Calculated properties

| Compound | Space group | Case | lab value | Functional | Remark | Result |
|---|---|---|---|---|---|---|
| D019 WIr3 | P63/mmc | Au substituting for Ir, 1 in 18 | - | optB86b-vdW | - | density of states within about 0.4 eV of the Fermi level 0.619 states/eV per atom |
| monoclinic TiCsTeSe | Cc | - | - | PBE0 | - | calculated band gap 2.64 eV |
| orthorhombic Cu2In3TlCl4Br4 | Amm2 | - | - | DFT-PBEsol | - | calculated band gap 0.00 eV |
| tetragonal AgCuNaPS4 | I-4 | - | - | BEEF-vdW | - | hole mass (harmonic mean over directions) 0.962 m_e; shear modulus (Hill average) 13.34 GPa; Young's modulus (Hill average) 36.43 GPa; highest zone-centre vibration of the computed cell 484.9 cm⁻¹; Poisson's ratio (Hill average) 0.366; longitudinal speed of sound in a polycrystal 4.282 km/s |
| monoclinic zirconium trisulfide (ZrS3) | P21/m | - | a = 5.124, b = 3.624, c = 8.98 Å (diffraction, on the paper's own axes), density = 3.66 g/cm³ (monoclinic, 298 K) | HSE06+D3 | - | lattice constant a 5.124 Å; lattice constant b 3.620 Å; lattice constant c 9.160 Å; density 3.688 g/cm³; mean distance to the nearest neighbour 2.321 Å; β of the conventional cell 96.67 ° |
| rhombohedral Al2Ti5C2N | R-3m | neutral O interstitial defect (O_i), 40-site supercell | - | DFT-PBEsol | - | density of states within about 0.4 eV of the Fermi level 0.371 states/eV per atom |
| Y4IrTe3 | Cmmm | Sc substituting for Y (next to 2 Ir and 4 Te), 1 in 16 | - | DFT-HSE06 | - | density of states within about 0.4 eV of the Fermi level 0.498 states/eV per atom |
| rhombohedral SnIn2CuAu2 | R3m | - | - | vdW-DF-cx | - | density of states within about 0.4 eV of the Fermi level 0.354 states/eV per atom |
| rhombohedral AlAgAu4Mg2 | R-3m | - | - | PET-MAD-S 1.6 (machine-learned potential) | - | shear modulus (Hill average) 23.62 GPa; Young's modulus (Hill average) 65.66 GPa; elastic constant C11 153.6 GPa; elastic constant C12 85.65 GPa; elastic constant C13 61.69 GPa; elastic constant C33 170.0 GPa |
| orthorhombic InAu3Pd2 | Fddd | In-site Ga (Ga_In), dopant: Ga, 25% | - | HISS | - | density of states within about 0.4 eV of the Fermi level 0.256 states/eV per atom |
| SC16 gallium(III) arsenide | - | Ga-site Be (Be_Ga), 1-in-32 replacement | - | DFT-PBEsol | - | substitution energy 0.35 eV |
| α-copper indium diselenide | - | In-site Gd (Gd_In), 1-in-8 replacement | - | PBEsol+SOC | - | net spin moment of the cell 6.959 μB; largest spin moment on one atom 6.735 μB; largest orbital moment on one atom, in size 0.060 μB |
| trigonal ordered In0.625Ga0.375Se0.625S0.375 | P3m1 | Ga-site Hg (Hg_Ga) (site 2 of 3), dopant: Hg, 16.7% | - | r2SCAN+D3(BJ) | - | lattice constant a 3.874 Å; lattice constant c 32.77 Å; mean distance from the doped site to its 4 nearest neighbours 2.649 Å; change in volume per atom 0.505 % |
| NbRuP | Pnma | (010) surface, 5.6 Å film | - | r2SCAN+SOC | doubtful: it includes the strain energy of another functional's geometry | surface energy 2.64 J/m² |
| tetragonal Pd4PtFe5 | P4/mmm | - | - | EAM (force field) | without LO-TO splitting | highest zone-center phonon frequency 242 cm⁻¹ |
| tetragonal Cu4Au | I4/mmm | - | - | DFT-PBEsol | - | density of states within about 0.2 eV of the Fermi level 0.286 states/eV per atom; shear modulus (Hill average) 39.32 GPa; Young's modulus (Hill average) 109.4 GPa; elastic constant C11 214.4 GPa; elastic constant C12 136.9 GPa; elastic constant C13 160.2 GPa |
| tetragonal GaZn2PN4 | I-4 | - | - | PET-MAD-S 1.6 (machine-learned potential) | - | shear modulus (Hill average) 107.6 GPa; Young's modulus (Hill average) 271.4 GPa; elastic constant C11 282.2 GPa; elastic constant C12 134.7 GPa; elastic constant C13 149.0 GPa; elastic constant C33 269.9 GPa |
| rhombohedral Pd2Ca3 | R-3 | Ca-site Hf (Hf_Ca) (14-fold site), 1-in-18 replacement | - | DFT-PBEsol | - | density of states within about 0.4 eV of the Fermi level 0.450 states/eV per atom |
| tetragonal CuPt3Sc2Si4 | P-4m2 | neutral Pt-site vacancy (V_Pt) (12-fold site), 40-site supercell | - | r2SCAN+SOC | - | density of states within about 0.4 eV of the Fermi level 0.407 states/eV per atom |
| tetragonal ReLa2O5 | I4/m | (100) slab, film 8.9 angstroms in thickness | - | DFT-HSE06 | - | calculated band gap 1.84 eV |
| HfTa4C5 | I4/m | - | - | DFT-PBEsol | - | lowest optical phonon at the zone centre (negative if imaginary) 124.8 cm⁻¹ |
| tetragonal IrMgGe | P4/nmm | - | - | DFT-PBEsol | - | bulk modulus 117 GPa |
| orthorhombic Ti3CN2 | Cmcm | (010) slab, film 12.7 angstroms in thickness | - | DFT (LDA) | - | work function 3.79 eV |
| W2TiMoTe8 | P1 | Al substituting for Mo, 1 in 4 | - | HSEsol | - | density of states within about 0.4 eV of the Fermi level 0.276 states/eV per atom |